DFT results

crystal, space group, system, theory, remark, result, experimental value
CsNpCuS3, "Cmcm, No. 63", -, DFT-PBEsol, -, unit-cell edge length a 3.921 Å; lattice parameter b 15.11 Å; length of lattice vector c 10.07 Å, "a = 3.964, b = 15.162, c = 10.203 Å (100 K, diffraction, on the paper's own axes)"
RuCoNi2, R-3m, "(10-10) surface, 6.6 Å film", DFT-PBEsol, -, magnetization M 0.73 μB per atom, -
ScMo2Al4(101) surface, "I4/mmm, No. 139", 12.3-Å-thick slab, DFT (LDA), doubtful: it includes the strain energy of another functional's geometry, surface energy γ 2.02 J/m2, -
Heusler ScPd2Al(110) surface, -, 11.1-Å-thick slab, mBEEF, -, "near-Fermi-level density of states (DOS, window half-width ≈ 0.2 eV) 0.555 states/eV per atom", -